DFT results

Formula & Space group & Theory & Cell volume per atom [Å³/atom] & experiment \\
\hline
monoclinic Co$_3$Ni$_4$Rh & No. 12 & r2SCAN & 11 & - \\
cubic Ba$_2$MgNbO$_6$ & No. 225 & r2SCAN & 14 & - \\
cubic Ni$_7$Zn$_6$Ge$_2$ & No. 227 & r2SCAN & 12 & - \\
trigonal Gd$_2$CI$_2$ & No. 164 & r²SCAN+rVV10 & 28 & - \\
PbLa2I2 & P-3m1 & r²SCAN+rVV10 & 41 & - \\
KAl(SeO4)2 & P-3 & r2SCAN & 14 & - \\
rhombohedral Rb$_4$Pu$_3$HfS$_8$ & No. 166 & r²SCAN+rVV10 & 27 & - \\
tetragonal SrPdGa$_6$ & No. 123 & r2SCAN & 19 & - \\
ZnGa4Al & C2/c & r2SCAN & 18 & - \\
hexagonal LaIn$_3$ & No. 194 & r2SCAN & 27 & - \\
triclinic BiNiNbO$_5$ & No. 2 & r²SCAN+U & 14 & - \\
Tl2CaInCl5 & Cmc21 & r²SCAN+rVV10 & 33 & - \\
orthorhombic Fe$_2$MnGa & No. 71 & r2SCAN & 13 & - \\
Mn2Ni9Sb & P4/mmm & r2SCAN & 12 & - \\
CePt2Sn & P63/mmc & r2SCAN & 21 & - \\
orthorhombic Ca$_2$RhIrSn$_4$ & No. 38 & r2SCAN & 22 & - \\
monoclinic NaSr$_2$CrF$_8$ & No. 14 & r²SCAN+U & 14 & volume 13.91 Å³/atom (diffraction) \\
Ti2Co2Pt & Cmcm & r2SCAN & 14 & - \\
rhombohedral Mg$_2$Ir$_3$Ge$_2$ & No. 166 & r2SCAN & 16 & - \\
monoclinic VOF$_2$ & No. 5 & r²SCAN+U & 12 & - \\
tetragonal ScRuPtSn & No. 119 & r2SCAN & 17 & - \\
monoclinic C$_2$H$_4$N$_{12}$ & No. 14 & r²SCAN+rVV10 & 10 & volume 10.91 Å³/atom (153 K, diffraction) \\
tetragonal BaMnPdAs$_2$ & No. 119 & r2SCAN & 23 & - \\
rhombohedral Sc$_2$BiSe & No. 160 & r2SCAN & 24 & - \\
monoclinic BaGa$_2$GeS$_6$ & No. 15 & r²SCAN+rVV10 & 26 & - \\
orthorhombic Ca$_2$Pt$_2$Au & No. 71 & r2SCAN & 21 & - \\
Ba2Pt3AuSb4 & P-4m2 & r²SCAN+rVV10 & 24 & - \\
orthorhombic Cs$_2$UO$_2$(P$_2$O$_7$) & No. 59 & r2SCAN & 18 & - \\
KLi2PaBr8 & C2/m & r²SCAN+rVV10 & 33 & - \\
monoclinic C$_9$H$_{18}$N$_2$O$_3$S & No. 4 & r²SCAN+rVV10 & 8 & - \\
monoclinic (H$_3$O)$_4$(SO$_4$)$_2$·9H$_2$O & No. 8 & r²SCAN+rVV10 & 8 & volume 8.76 Å³/atom (diffraction) \\
cubic Cu$_6$SnO$_8$ & No. 225 & r²SCAN+U & 13 & - \\